Computed values

crystal & space group & case & theory & theoretical band gap [eV] & lab value \\
\hline
Ba4N2HI & R-3m & +1.5% uniaxial strain along [0001] & r2SCANh & 2.00 & - \\
NaAsS$_{2}$ & R$\bar{3}$m & - & r2SCANh & 1.83 & NaAsS2 (P21/c): band gap = 2.23 eV \\